tetragonal thulium nickel borocarbide (space group I4/mmm) by r2SCAN+rVV10 -> length of lattice vector a 3.455 angstrom, c lattice constant 10.474 angstrom; vs measured: a = 3.487, c = 10.586 Å (295 K, neutron diffraction)
monoclinic Ag2MoI4O14 (space group C2/c) by PBE0 -> heat of formation -0.50 eV/atom